First-principles data

formula & space group & system & functional & result & experiment \\
\hline
Ti3Ge & I-4 & - & r²SCAN & density 5.36 g/cm³; energy above competing phases 15 meV/atom; cohesive energy 4.96 eV/atom; states at Fermi level 0.82 per eV per atom & - \\
Ac3Cu2Ge4 & C2/m & - & r²SCAN & volume 24.4 Å³ per atom & - \\
gamma-Y2Si2O7 & - & - & r²SCAN & volume 12.9 Å³ per atom & Y2Si2O7 (C2/m): volume = 12.92 Å³/atom (280 K, diffraction) \\
SrSn3Se4 & Pm-3m & (110) surface & r2SCAN+rVV10 & surface energy 0.46 J/m² & - \\
Rb4TiO4 & P-1 & - & ensemble Monte Carlo (on r2SCAN's valleys corrected by HSE06) & maximum drift velocity of electrons at 600 K 0.937 10⁷ cm/s; field at which electrons reach 90% of their maximum velocity at 600 K 720 kV/cm; electron mobility along the field by Monte Carlo at 600 K 14 cm²/(V s); mean energy of electrons at 100 kV/cm and 600 K 0.088 eV; mean velocity of electrons over their first 50 nm at 100 kV/cm and 600 K 0.14 10⁷ cm/s; drift velocity of electrons at 100 kV/cm and 600 K 0.14 10⁷ cm/s & - \\
MgCd2ZnTe4 & I-42m & - & r²SCAN & calculated band gap 1.71 eV & - \\
Hf2Zr2O & Cmce & - & r²SCAN & volume 18.7 Å³ per atom & - \\
HfMoMn & Imma & - & r²SCAN & formation energy -0.14 eV per atom & - \\
Rb4BaF5 & I4/m & (210) surface & r²SCAN & work function 1.89 eV & - \\
ZrMo2O8 & P-31c & - & r2SCAN+rVV10 & volume 15.3 Å³ per atom & ZrMo2O8 (C2/c): volume = 13.00 Å³/atom (diffraction) \\
CaSb3 & P-1 & - & r²SCAN & density 5.52 g/cm³; energy above competing phases 20 meV/atom; cohesive energy 2.96 eV/atom; states at Fermi level 0.03 per eV per atom & - \\
Lu3NiRhIn4 & P-6 & (10-10) face, alternative termination, non-spin-polarized & r2SCAN+rVV10 & surface energy 1.50 J/m² & - \\
BiCu3O6 & Cmmm & - & r²SCAN & bulk modulus 164 GPa & - \\
AlTaO4 & Pbcn & - & HSE & formation energy -3.04 eV per atom & - \\
TaGa2 & Cmcm & - & optB86b-vdW & formation energy -0.19 eV per atom & - \\
Ca5MnO6 & C2/m & - & r²SCAN & formation energy -2.98 eV per atom & - \\